vdW-DF2 run on CuTlS₂ in P-4m2, tetragonal finished: formation enthalpy = -0.37 eV/atom; vs experiment: CuTlS2 (I-42d): formation enthalpy -98.61 kJ/mol, or -0.2555 eV/atom (298 K, EMF with liquid electrolyte)
r2SCAN+rVV10 run on VInO₃ in P6₃/mmc, hexagonal finished: highest spin magnetic moment among all atomic sites = 1.907 μB
DFT (r2SCAN) run on NbCrPt₁₄ in P-1, triclinic finished: magnetization M = 0.15 μB per atom
DFT (PBEsol) run on Cu₄AgAl in C2/m, monoclinic finished: volume = 12.7 Å³ per atom
DFT (r2SCAN) run on Cs₄MgCdSn₂ in Cm, monoclinic (remark: doubtful) finished: hole conductivity effective mass (directional harmonic mean) = 0.940 m₀
PET-OMAD-S (machine-learned potential) run on Ti₂NbSiGe₅ in C2, monoclinic finished: lowest optical-branch frequency at the BZ center (negative for an imaginary mode) = 96.55 cm^-1
DFT (LDA) run on Y₂FeC in Immm, orthorhombic, ↑↓↑↓ spin stacking of (001) planes finished: magnetization M = 0.00 μB per atom
DFT (PBEsol) run on BaNbB₄ in P6/mmm, hexagonal finished: near-Fermi-level density of states (DOS, window half-width ≈ 0.2 eV) = 0.303 states/eV per atom, Voigt–Reuss–Hill shear modulus = 156.2 GPa, E_VRH = 359.6 GPa, C11 = 436.4 GPa, C12 = 64.31 GPa, C13 = 59.17 GPa
MACE-MPA-0 (machine-learned potential) run on CrCo₂Sn in Fm-3m, cubic (remark: without LO-TO splitting) finished: maximum zone-center phonon frequency (no LO-TO splitting) = 192 cm^-1
hybrid DFT (HSE06) run on Mg₂Zn₃S₄Se in Imm2, orthorhombic finished: lattice parameter a = 3.921 Å, cell length b = 3.932 Å, c = 27.88 Å, crystal density = 3.492 g/cm³, average nearest-neighbor distance ⟨dNN⟩ = 2.385 Å
DFT (PBEsol) run on SrW₂O₆ in P-31m, trigonal finished: formation enthalpy = -2.31 eV/atom
DFT (r2SCAN) run on Zn3Hg3Se5Te in P3m1 finished: volume = 27.0 Å³ per atom
DFT (LDA) run on TiWNi₂Si₂ in P2₁/m, monoclinic finished: near-Fermi-level density of states (DOS, window half-width ≈ 0.4 eV) = 0.627 states/eV per atom
r2SCAN+rVV10 run on Cs₂Na₂HfSe₄ in C222, orthorhombic (remark: doubtful: it includes the strain energy of another functional's geometry) finished: formation enthalpy = -1.47 eV/atom
DFT (PBEsol) run on Co2PtPd in P4/nmm finished: volume = 12.8 Å³ per atom
DFT (PBEsol) run on Nb₂PdS₄ in C2/m, monoclinic finished: compression modulus = 109 GPa
SOGGA11 run on Co3Pb in Cmcm finished: magnetization M = 0.92 μB per atom
DFT (PBEsol) run on CaAgBi in P4/nmm, tetragonal finished: near-Fermi-level density of states (DOS, window half-width ≈ 0.2 eV) = 0.113 states/eV per atom, Voigt–Reuss–Hill shear modulus = 20.46 GPa, E_VRH = 53.71 GPa, C11 = 84.61 GPa, C12 = 18.41 GPa, C13 = 36.32 GPa
hybrid DFT (HSE06) run on HfZrSiO6 in I4mm finished: calculated Eg^dir = 2.606 eV
WC run on HgMnSeTe in P-4m2, tetragonal (remark: not the ground state) finished: magnetization M = 1.24 μB per atom
DFT (r2SCAN) run on ZnWO₄ in P2/c, monoclinic, +1% isotropic strain within the (010) plane (remark: doubtful) finished: hole conductivity effective mass (directional harmonic mean) = 1.598 m₀
DFT (PBEsol) run on Y₃Au₂Ag₃ in P-62m, hexagonal, ε_[11-20] = +1%, uniaxial finished: near-Fermi-level density of states (DOS, window half-width ≈ 0.2 eV) = 0.601 states/eV per atom, energy difference ΔE with respect to the unstrained lattice = 0.517 meV/atom, uniaxial stress σ (positive in tension) = 0.859 GPa
PET-OMat-S (machine-learned potential) run on Y₃P₂Bi in P-3m1, trigonal finished: formation enthalpy = -1.38 eV/atom
DFT (r2SCAN) run on PdP₂ in Pa-3, cubic finished: Voigt–Reuss–Hill shear modulus = 100.4 GPa, E_VRH = 247.4 GPa, C11 = 344.4 GPa, C12 = 58.64 GPa, C44 = 79.03 GPa
SCAN run on Nb₂MoO₈ in Cmm2, orthorhombic, +1% isotropic strain within the (001) plane finished: hole conductivity effective mass (directional harmonic mean) = 2.291 m₀
r2SCAN+rVV10 run on Sc6O in P-31m, -3.6% biaxial strain in the (0001) plane finished: near-Fermi-level density of states (DOS, window half-width ≈ 0.2 eV) = 1.432 states/eV per atom
DFT (PBEsol) run on WAs in P4/nmm, tetragonal finished: volume = 15.5 Å³ per atom
BEEF-vdW run on CrPd₆Zn in P4/mmm, tetragonal, uud state finished: calculated VBM–CBM gap = 0.00 eV
WC run on Pd₂CuIn in P4/mmm, tetragonal, +1% isotropic strain within the (110) plane finished: near-Fermi-level density of states (DOS, window half-width ≈ 0.2 eV) = 0.218 states/eV per atom
DFT (r2SCAN) run on Pb7SSe4Te2 in R-3m finished: lattice parameter a = 4.420 Å, c = 75.72 Å, crystal density = 7.984 g/cm³, average nearest-neighbor distance ⟨dNN⟩ = 3.100 Å, minimum distance from Pb to its nearest neighbors = 3.028 Å, distance from lead to the furthest atom in its first coordination sphere = 3.235 Å
DFT (PBEsol) run on ZnS in P3m1, trigonal finished: volume = 19.2 Å³ per atom; vs experiment: volume 19.78 Å³/atom (diffraction)
DFT (r2SCAN) run on RbMgCrCl₆ in P312, trigonal, using the RbMgCrBr₆ cell parameters (remark: doubtful) finished: electron effective mass = 6.64 m₀